- molybdenum digermanide (MoGe2) [P6_222, #180], (0001) slab, d_slab = 13.5 Å: DFT (PBEsol) E_surf 1.59 J m⁻²
- half-Heusler RhTiSb [F-43m, #216]: r2SCAN meta-GGA mean atomic volume 19.0 Å3/atom
- La6GeTe3S2 [C2/m, #12], (010) slab, d_slab = 19.3 Å: HISS density of states within about 0.2 eV of the Fermi energy 0.384 states/eV per atom
- Au2Sr2PAs [P-6m2, #187], (11-20) slab, d_slab = 11.0 Å: TASK electron affinity χ 2.90 eV
- Cu4NiPd, thin (110)-oriented layer, approx. thickness 9 Å, Au instead of the outermost Cu: HSE06 hybrid DFT calculated bandgap 0.00 eV
- Mo2P3As [Cm], (010) surface, 4.7 Å film: HSE06 hybrid DFT density of states within about 0.2 eV of the Fermi energy 0.450 states/eV per atom
- Y2CuAl3 [P63/mmc], (10-10) surface, 4.8 Å film: HSE06 hybrid DFT density of states within about 0.2 eV of the Fermi energy 0.728 states/eV per atom
- Ag4NiSc5 [P4/mmm, #123]: r2SCAN meta-GGA density of states within about 0.2 eV of the Fermi energy 0.747 states/eV per atom
- Al3Ti2, thin (100)-oriented layer, t_film ≈ 8 Å, surface ∥ parent {110}_cubic, outermost Al → Si: HSE06 hybrid DFT calculated bandgap 0.00 eV
- MoCu2Cl6 [R-3, #148]: rev-vdW-DF2 formation energy per atom -0.82 eV/atom
- Pd6FeHf [P6_3/mmc, #194], neutral hafnium vacancy, 32-atom supercell: r2SCAN meta-GGA mean radial displacement of the defect's first coordination shell (positive outward) -0.026 angstrom, maximum change in position of a host atom 0.145 angstrom
- Ga7Ca2Ge [P-4m2, #115]: DFT (PBEsol) density of states within about 0.4 eV of the Fermi energy 0.284 states/eV per atom
- Ga2AlN2P [Imm2], (100) surface, 5.1 Å film: HSE06 hybrid DFT E_surf 1.19 J m⁻²
- Gd3CuO6 [P-1], (110) surface, 11.8 Å film: HSE06 hybrid DFT net magnetic moment μ 2.10 Bohr magnetons per atom
- Zn2CaRb2SeS3 [Cm, #8]: DFT-LDA calculated bandgap 2.17 eV
- GaRhSe3 [P2_1/m, #11], two-dimensional (2D) nanosheet, layer number N = 1: PET-OMAD-S+D3(BJ) (machine-learned potential) formation energy per atom -0.31 eV/atom
- ordered Ta0.5Nb0.5W7 [Cmmm, #65], neutral tungsten vacancy (site 3 of 6), 32-atom cell, chemical potentials of the pure elements: r2SCAN meta-GGA formation energy E_f 3.85 eV
- MgCd2Zn3Te6 [Cm], neutral Cd vacancy (site 1 of 2), 36-atom cell: r2SCAN meta-GGA mean radial displacement of the defect's first coordination shell (positive outward) -0.258 angstrom, maximum change in position of a host atom 0.307 angstrom
- WSSe [Pnma, #62], neutral sulfur vacancy, 24-atom supercell: DD-r2SCANH calculated maximum gap around the Fermi energy 0.982 eV, calculated E_LUMO − E_HOMO 0.982 eV; vs measured: WSSe (P3m1): optical gap = 1.9 eV (film, 1 layer, 0 K, photoluminescence)
- InPt8Ca3 [Cm, #8], sodium at the calcium position (next to 4 Ca and 12 Pt), 1-in-9 replacement: vdW-DF3-opt2 (remark: doubtful: it includes the strain energy of another functional's geometry) substitution energy 1.60 eV
- Sn3RhCa3 [C2/m, #12], (001) slab, d_slab = 14.2 Å: rVV10 density of states within about 0.2 eV of the Fermi energy 0.567 states/eV per atom
- AuCu3Ba2P8 [C2, #5]: HSE06 hybrid DFT calculated bandgap 0.68 eV
- SnGe2 [I4_1/amd, #141]: DFT-LDA density of states within about 0.2 eV of the Fermi energy 0.050 states/eV per atom
- Al6Cu3Ni2Pt [Fmm2, #42], lead at the aluminum position (next to 6 Al, 2 Cu, 4 Ni and 2 Pt), 1-in-12 replacement: DFT (PBEsol) density of states within about 0.4 eV of the Fermi energy 0.262 states/eV per atom
- NbW2MoS8 [Pm]: HSE06+D3(BJ) (remark: doubtful: it includes the strain energy of another functional's geometry) formation energy per atom -1.08 eV/atom
- HgB2C8N8 [P-3m1, #164], two-dimensional (2D) nanosheet, 2 layers thick: r2SCAN+D3(BJ)+SOC cleavage energy 0.38 J m⁻²
- Ba3YHf2O9 [P-3m1], neutral Hf vacancy, 30-atom cell, from the pure elements: r2SCAN meta-GGA formation energy E_f 19.60 eV
- Au4Ba2SiGeS4Se4 [P2, #3]: WC calculated bandgap 0.85 eV
- NiCo2Rb2S4 [Fmmm, #69], (110) slab, d_slab = 7.3 Å: r2SCAN meta-GGA ionization potential 3.52 eV
- Hf4TiSSe9 [Cm], sheet, 1 layer: r2SCAN+rVV10 formation energy per atom -1.44 eV/atom
- SnMnY2O6 [R3, #146], lead at the yttrium position (site 2 of 2), 1-in-8 replacement: r2SCAN+rVV10 calculated maximum gap around the Fermi energy 1.803 eV, calculated E_LUMO − E_HOMO 0.000 eV
- AlHgCdCuS4 [I-4, #82]: PET-MAD-S 1.6 (machine-learned potential) second-order elastic constant C44 34.32 GPa, highest Γ-point phonon frequency of the simulation cell 432.5 cm⁻¹, mixing enthalpy with respect to I-4 CuHg2AlS4 and I-4 CuCd2AlS4 -0.756 meV per atom, Poisson's ratio νH in the Hill approximation 0.349, longitudinal sound velocity vl (polycrystalline) 4.418 km/s, transverse elastic wave velocity in the polycrystal 2.127 km/s